DFT results

B2 NiAl, under biaxial strain of +1.6% in the (110) plane, other dimensions fixed by PET-MAD-S 1.6 (machine-learned potential) -> energy relative to the unstrained cell 6.290 meV/atom, mean in-plane stress, positive in tension 5.162 GPa
AlB2N3 (Cm) by HSE06@PBE -> calculated band gap 4.40 eV
BaPbRu2O6 (P4/mmm) by r2SCAN meta-GGA (remark: doubtful: it includes the strain energy of another functional's geometry) -> formation energy -1.58 eV per atom
stannite-type Cu2ZnSnSe4, biaxially strained by +1% in the (100) plane by r2SCAN meta-GGA -> calculated band gap 0.00 eV; vs measured: unstrained Cu2ZnSnSe4 (I-4): band gap 1.05 eV (single crystal, electrolyte electroreflectance)
SnSSe, sheet, on the lattice of WSSe by DFT-LDA -> mean distance to the nearest neighbour 2.614 Å, height between the outermost atoms 3.846 Å, mean distance from the Sn site to its 6 nearest neighbours 2.668 Å
β-SnSe, biaxially strained by +0.8% in the (010) plane by rev-vdW-DF2 -> volume 27.2 Å³ per atom; vs measured: unstrained SnSe (Fm-3m): volume 27.27 Å³/atom (diffraction)
ordered Zr0.75Ti0.25N (Imma) by PET-OMAD-S (machine-learned potential) -> volume 11.2 Å³ per atom
AgBP2S6, atomically thin sheet by PBEsol+D3 (remark: doubtful: it relaxed to a cell whose proportions differ from the given one's by over 8%) -> ionization energy 5.44 eV
ordered Ta0.5Nb0.5Se0.5S0.5Te (P3m1), P = 8 GPa by rev-vdW-DF2 -> volume 21.0 Å³ per atom
ThZr2O6 (P-31m) by BLYP -> calculated band gap 4.20 eV
MgZnRh4O8 (F-43m) by PBE+U -> calculated band gap 0.90 eV
Sn2Ge5C (R3m) by GGA-PBEsol -> volume 22.4 Å³ per atom
ordered PbHf0.5Ti0.5O3 (P4/mmm) by GGA-PBE -> hole mass (harmonic mean over directions) 0.415 m_e
V4InC3 (P63/mmc), +3% biaxial strain in the (0001) plane by GGA-PBE -> volume 11.6 Å³ per atom
ScVSe2Te2 (P-6m2) by DFT-LDA -> magnetic moment 0.19 μB per atom
CaCu2O2 (I4_1/amd), uniaxial strain ∥ [110]: +0.8% by r2SCAN meta-GGA -> lattice constant a 5.256 Å, lattice constant c 9.529 Å, density 5.026 g/cm³, mean distance to the nearest neighbour 1.932 Å, shortest distance from Ca to its first shell of neighbours 2.276 Å, longest distance from Ca to its first shell of neighbours 2.276 Å
ordered ZnS0.25Se0.75 (Cm) by DFT-LDA -> volume 21.0 Å³ per atom
TaW6 (Fmmm) by PET-OMAD-S (machine-learned potential) -> bulk modulus 276 GPa
ReRhPdSn (F-43m), at 15 GPa by GGA-PBE -> calculated band gap 0.00 eV
ferroelectric NaNO2, strained +1.5% in shear between [001] and [100] by GW (G0W0 from PBE) -> calculated smallest direct gap 6.712 eV; vs measured: unstrained NaNO2 (Imm2): optical gap 3.22 eV (77 K, optical absorption onset)
MoS2, atomically thin sheet by revTPSS -> lowest optical phonon at the zone centre (negative if imaginary) 282.8 cm⁻¹
IrAg3 (Pmm2) by GGA-PBE -> magnetic moment 0.16 μB per atom
InGaBiI (P6_3mc) by rSCAN (remark: doubtful) -> density of states within about 0.2 eV of the Fermi level 0.070 states/eV per atom
Li2TaSbO6 (R-3) by DFT-LDA -> hole mass (harmonic mean over directions) 2.071 m_e
Nb3Mo2CN4 (Amm2), biaxially strained by +1.5% in the (001) plane by GGA-PBE -> longest distance from Mo to its first shell of neighbours 2.237 Å, strain normal to the (001) plane -0.800 %
ordered Ge0.5SiSn0.5C (Cm), biaxially strained by +0.75% in the (100) plane by DFT-LDA -> volume 14.8 Å³ per atom
SnPtS4 (P2/m) by PBE+D3(BJ) -> formation energy -0.51 eV per atom
CuGaBr4 (P2/m) by r²SCAN+D3(BJ) (remark: doubtful) -> hole mass (harmonic mean over directions) 1.572 m_e
Pb2HfSnO6 (P4mm) by GGA-PBEsol -> electron effective mass 0.35 electron masses
hexagonal YSi2, biaxially strained by +3% in the (0001) plane by GGA-PBEsol -> strain normal to the (0001) plane -2.106 %
Li2CaGeO4 (I-42m), biaxially strained by -0.5% in the (001) plane by GGA-PBE -> energy relative to the unstrained cell 0.298 meV/atom, mean in-plane stress, positive in tension -0.688 GPa
HgZn3S2Se2 (Cm) by r2SCAN meta-GGA -> formation energy -0.71 eV per atom